Simulation summary

BLYP gives intermetallic MgGa₃ in P6₃/mmc (remark: doubtful) a N(E) within ~0.4 eV of EF of 0.428 states/eV per atom.
In experiments on LiMnO2 (Pmmn), the ordered moment is 3.69 μB (for Mn, 11 K, neutron powder diffraction). HSE06 hybrid DFT predicts that lithium manganese dioxide (LiMnO₂) in P2/c has a calculated max. energy gap near EF of 3.398 eV, a calculated energy of the lowest unoccupied state relative to the highest occupied state of 3.398 eV and a largest local magnetic moment (spin contribution) of 3.704 μ_B.
DFT (PBE) gives silver incorporated on the cadmium sublattice (Ag_{Cd}) in magnesium cadmium zinc oxide (MgCdZn₂O₄) in Amm2 (12.5% Ag substitution) a net spin magnetisation per cell of 1 μ_B and a largest local magnetic moment (spin contribution) of 0.281 μ_B.
r2SCAN meta-GGA predicts that tantalum disilicide (TaSi₂) in P3₂12 has an a of 4.781 Å and a unit cell dimension c of 6.560 Å.
PET-MAD-S 1.6 (machine-learned potential) gives In3GaN4 in P-43m an average volume per atom of 14.4 A^3/atom.
PET-OMat-S (machine-learned potential) predicts that GaAl5As5P in Pmm2 has a polycrystalline longitudinal sound velocity of 5.788 km/s, a S-wave velocity of the polycrystalline material of 3.337 km/s and a Debye temperature from elastic constants of 387.4 K.
DFT (PBEsol) predicts that the (112̄0) B₂CS surface in R3m (7.2 Å thick layer) has an EA of 4.28 eV.
DFT (PBE) predicts that neutral interstitial silicon (Siᵢ) in ordered Sn₀.₂Si₀.₈C in P3m1 (30-atom host supercell, chemical potentials taken from the elemental phases) (remark: doubtful) has a formation energy of 5.97 eV.